First-principles data

formula	symmetry	system	measured	theory	remark	result
NbWAl6	Cmmm	-	-	LAK	doubtful: it includes the strain energy of another functional's geometry	E<sub>form</sub> -0.3 eV/atom
Na<sub>2</sub>SnBr<sub>4</sub>	Cmmm	-	-	PBEsol	-	minimum optical phonon frequency ω<sub>min</sub> at the Γ point (imaginary modes negative) 38.28 1/cm
CsBe<sub>4</sub>As<sub>3</sub>	P4/mmm	uniaxial [001] strain of +3%, laterally clamped	-	HSE06	-	avg. NN distance r<sub>NN</sub> 2.466 angstrom; shortest Be nearest-neighbour distance 2.258 angstrom; distance from beryllium to the furthest atom in its first coordination sphere 2.958 angstrom
C<sub>5</sub>H<sub>9</sub>NO<sub>3</sub>S	P1	-	volume = 9.70 Å³/atom (298 K, diffraction)	rVV10	-	atomic volume 9 Å³/atom
HgSb2SeSCl2	Cm	+1% biaxial strain in the (100) plane	-	rSCAN	-	calculated direct band gap 1.561 eV
Hg<sub>3</sub>Mg<sub>5</sub>S<sub>7</sub>Se	P3m1	-2% equibiaxial strain in (0001)	-	PBEsol	-	atomic volume 24 Å³/atom
MgCd3Se2Te2	P3m1	-	-	MS0	-	E<sub>form</sub> -0.7 eV/atom
GaAlPAs	Pmm2	-1% biaxial strain in the (001) plane	-	PBEsol	-	minimum optical phonon frequency ω<sub>min</sub> at the Γ point (imaginary modes negative) 91.45 1/cm; orientationally averaged electronic relative permittivity ε<sub>r</sub>,∞ 10.32; n<sub>∞</sub> (orientational average) 3.213
Ge<sub>2</sub>TeSe<sub>6</sub>	C2/m	-	-	r2SCAN	-	DOS within ~0.2 eV of E<sub>F</sub> 0.140 states/eV per atom
Co<sub>3</sub>Pt	I4/mmm	uniaxial strain ∥ [001]: -4.5%	-	PBEsol+DMFT	-	calculated band gap E<sub>g</sub> 0.0 eV
Dy<sub>2</sub>O<sub>2</sub>Se	P-3m1	-	-	EV93	-	net magnetic moment μ 2.0 μB per atom
Y2WMoSi2C	Cm	-2% uniaxial strain along [001]	-	r2SCAN	-	distance from carbon to the furthest atom in its first coordination sphere 2.012 angstrom; average strain perpendicular to the loading direction 0.590 %